Compound & Space group & Functional & Result & lab value \\
\hline
chromium manganese cobalt phosphide (Cr2MnCoP2) & No. 11 & r²SCAN & highest magnetic moment on any atom 2.72 Bohr magnetons; spontaneous magnetization 0.00 T; magnitude of the spin polarisation of the Fermi-level density of states 0.0 % & - \\
SrCo2H6 & Fd-3m & r²SCAN & E_f -0.3 eV per atom & - \\
lithium cadmium indium phosphide (Li7Cd4In2P7) & No. 8 & r²SCAN & E_f -0.5 eV per atom & - \\
Ca3PCl3 & No. 221 & r2SCAN+rVV10 & atomic volume 26 Å³/atom & volume = 26.22 Å³/atom (diffraction) \\
Y-Sc-Fe compound YSc2Fe6 & No. 141 & r²SCAN & highest magnetic moment on any atom 2.53 Bohr magnetons; spontaneous magnetization 0.90 T; magnitude of the spin polarisation of the Fermi-level density of states 59 %; magnetic energy difference ΔE = E_other − EFM (lowest-energy other order) 53 meV per magnetic atom & - \\
BaCdC2O6 & No. 167 & HSE06 & E_f -1.9 eV per atom & - \\
CuBS2 & No. 33 & r2SCANh & E_f -0.5 eV per atom & - \\
Na2Mg(N3)4 & P2/m & HSE06 & computed minimum direct band gap 4.98 eV & - \\
potassium sodium magnesium fluoride (KNaMg2F6) & No. 225 & r²SCAN & atomic volume 12 Å³/atom & - \\
scheelite-type cesium perrhenate & - & PBE & magnetic moment 0.0 μB per atom & - \\
ZrBrCl2 & No. 59 & r2SCAN+rVV10 & atomic volume 28 Å³/atom & - \\
CaFe3O6 & C2/m & r²SCAN & atomic volume 12 Å³/atom & - \\
CrMn2Ge2N5 & No. 4 & r2SCAN+rVV10 & magnetic moment 0.0 μB per atom & - \\
NaGdAg6O8 & Pm-3 & r²SCAN & density 7.37 g/cm³; decomposition energy (negative if stable) 18 meV atom⁻¹; cohesive energy per atom 3.70 eV per atom; total DOS at the Fermi energy 0.38 per eV per atom & - \\
cesium sodium thorium fluoride (CsNa3Th2F12) & No. 147 & TASK & computed difference between the minimum direct gap and the fundamental gap with the TASK functional 0.00 eV & - \\
Cr2SiB2 & No. 194 & r²SCAN & highest magnetic moment on any atom 0.65 Bohr magnetons; magnetic energy difference ΔE = E_other − EFM (lowest-energy other order) -25 meV per magnetic atom & - \\
calcium zirconium selenide & No. 62 & r²SCAN & density 4.83 g/cm³; cohesive energy per atom 4.88 eV per atom & - \\
indium vanadium oxide (In2V2O7) & No. 5 & r2SCAN+U & density 4.19 g/cm³; decomposition energy (negative if stable) 147 meV atom⁻¹ & - \\
K2Ag2F5 & P21/m & r²SCAN & E_f -2.0 eV per atom & - \\
KYZnO3 & P63mc & HSE06 & atomic volume 15 Å³/atom & - \\
lithium gold iodide (LiAuI4) & No. 14 & rev-vdW-DF2 & density 5.97 g/cm³ & - \\
potassium thorium oxide (K4Th3O8) & No. 166 & PBE & atomic volume 20 Å³/atom & - \\
ilmenite-type sodium manganese trichloride & - & r2SCAN+U & atomic volume 23 Å³/atom & volume = 23.36 Å³/atom (diffraction) \\
TlTaO3 & Pm-3m & r2SCANh & magnetic moment 0.0 μB per atom & - \\